DFT results

We ran DFT (PBE) on FePt6C3 in Cm and found that its largest single-site spin moment (m_max) is 2.280 μB.

When YErFe2O6 in Pmc2_1 is calculated with PBE+U (remark: 4f levels left out), the calculated lowest unoccupied minus highest occupied band energy on the Brillouin-zone sampling grid (can exceed the band gap, 0 if smaller than 0.1 eV) is 2.91 eV.

We ran PBE+D3(BJ) on ZnTiO2Cl2 in Pmm2 and found that its ΔH_f is -2.00 eV/atom.

We ran HSE06+D3(BJ) on Mg2SiO4 in Fd-3m (+5.4% shear strain between [001] and [110]) and found that its calculated band-gap energy is 6.38 eV. As measured, unstrained Mg2SiO4 (forsterite, Pnma) has an optical gap of 7.5 eV (single crystal, onset of absorption, possibly excitonic, band gap may be higher, optical transmission).

We ran DFT (PBE) on Mg2AuAg in Fm-3m and found that its cell volume per atom is 18.2 Å^3/atom.

When MgHg3Sn2Se8 in C2 is calculated with DFT (PBE), the electron effective mass is 0.07 mₑ.

We ran SevenNet-0 (machine-learned potential) on MgGeSi2N4 in I-4 (at p = 8 GPa) (remark: doubtful: it relaxed to a cell whose proportions differ from the given one's by over 8%) and found that its cell volume per atom is 10.9 Å^3/atom.

When Ni2NF in P-4m2 is calculated with PET-OMAD-S (machine-learned potential), the cell volume per atom is 10.0 Å^3/atom.

We ran PET-OMAD-S (machine-learned potential) on SrAl2PbO6 in P4/mmm (at p = 6 GPa) and found that its cell volume per atom is 10.3 Å^3/atom.

When TiVO4 in Pmn2_1 (+4.5% shear, axes [001] and [100]) is calculated with PBE+U, the largest single-site spin moment (m_max) is 1.001 μB.

We ran PET-OMAD-S (machine-learned potential) on ordered Ga2P0.5Sb0.5Bi in I-42m and found that its bulk elastic modulus is 50 GPa.

When Ni5Li4Ga in P4/m is calculated with PET-OMat-S (machine-learned potential), the bulk elastic modulus is 86 GPa.

When La3FeAl2O9 in P4/mmm (-2.4% biaxial strain parallel to (001)) is calculated with PET-OMat-S (machine-learned potential), the cell volume per atom is 10.9 Å^3/atom.

When hexagonal close-packed iridium is calculated with GFN1-xTB (tight binding), the G_H is 68.38 GPa, the VRH-averaged elastic modulus E is 185.1 GPa, the ΔE vs. FCC is 64.97 meV/atom, the ν (Hill average) is 0.353, the longitudinal sound velocity v_l (polycrystalline) is 3.815 km s⁻¹ and the v_t (polycrystal) is 1.816 km s⁻¹. In the lab, Ir (Fm-3m) shows a shear modulus of 209.7 GPa and a longitudinal speed of sound of 5.38 km/s (298 K). In the lab, Ir (fcc, Fm-3m) shows a Young's modulus of 530 GPa (approximate), a Poisson's ratio of 0.26 (293 K) and a transverse speed of sound of 3050 m/s.

We ran MACE-MPA-0 (machine-learned potential) on CoPdNi in P3m1 (+3% biaxial strain in the (11-20) plane) and found that its cell volume per atom is 13.2 Å^3/atom.

When RbMoIn2F6 in Fm-3m is calculated with DFT (PBEsol), the magnetization M is 0.30 μB per atom.

When MnFeNi6 in P4/mmm is calculated with DFT (PBE), the ΔH_f is -0.12 eV/atom.

When LaYAl2O6 in I-42m (under uniaxial strain of +1.2% in the [110] direction) is calculated with SevenNet-0 (machine-learned potential), the strain energy E_s is 1.016 meV/atom and the uniaxial tensile stress (negative in compression) is 2.504 GPa.

We ran DFT (PBE) on Mn2SeTe in P3m1 (remark: not the ground state) and found that its ΔH_f is -0.20 eV/atom.

When CdSnN2 in R3m is calculated with DFT (PBE), the cell volume per atom is 16.3 Å^3/atom.

We ran DFT (PBE) on TiV2NbO8 in Cmmm and found that its ΔH_f is -2.61 eV/atom.

We ran DFT-LDA on SnNbMoSe6 in P3m1 and found that its DOS within ~0.2 eV of E_F is 0.425 states/eV per atom.

When silver aluminum telluride (AgAlTe2) in P-3m1 (+1.5% biaxial strain parallel to (0001)) is calculated with PET-OMat-S (machine-learned potential), the strain energy E_s is 2.466 meV/atom and the average in-plane stress (tensile positive) is 1.034 GPa.

We ran optB88-vdW on MoSTe in R3m (-1.6% biaxial strain parallel to (0001)) and found that its lowest zone-center optical phonon frequency (negative if imaginary) is 157.6 cm⁻¹.

When SnCdTeSe in C2 is calculated with PET-OMAD-S (machine-learned potential), the bulk elastic modulus is 44 GPa.

We ran RPBE on Mg2CdPb in Pmm2 (remark: doubtful: the k-mesh, or the interpolation on it, may be too coarse) and found that its DOS within ~0.2 eV of E_F is 0.354 states/eV per atom and its Fermi velocity averaged over the Fermi surface is 9.632 10⁵ m/s.

When an ultrathin sheet of Ge3SSe5 (at the lattice parameters of Pt3SSe5) is calculated with DFT-LDA, the mean nearest-neighbour (NN) spacing is 2.522 Å, the thickness between the outermost atoms is 2.957 Å and the mean Ge-site bond distance (CN = 6) is 2.551 Å.

When LaThRu6B4 in P6/mmm (-3% equibiaxial strain in (10-10), other strain components zero) is calculated with DFT (PBEsol), the DOS within ~0.4 eV of E_F is 0.651 states/eV per atom, the strain energy E_s is 43.91 meV/atom and the average in-plane stress (tensile positive) is -19.06 GPa.

When RuRh3 in P6_3/mmc is calculated with DFT (PBE), the density ρ is 12.16 g/cm^3, the mean nearest-neighbour (NN) spacing is 2.683 Å, the unit-cell parameter a is 5.446 Å, the lattice constant c is 4.356 Å and the mean Ru-site bond distance (CN = 12) is 2.703 Å.

We ran DFT-LDA on PbCdSe2 in R-3m (+3% biaxial strain in the (0001) plane, other dimensions held) and found that its calculated minimum direct energy gap is 0.375 eV.

We ran DFT-LDA on MgLaYO4 in I4mm and found that its cell volume per atom is 12.2 Å^3/atom.

We ran SevenNet-l3i5+D3(BJ) (machine-learned potential) on zirconium silicate (ZrSiO4) in P2 and found that its cell volume per atom is 15.6 Å^3/atom. In the lab, ZrSiO4 (I41/amd) shows a volume of 10.97 Å³/atom (diffraction).